Within DFT-LDA, CdI2-type stannic selenide is found to have a volume per atom of 24.5 Å3/atom. Measurements on SnSe2 (P-3m1) find a volume of 25.74 Å³/atom (diffraction).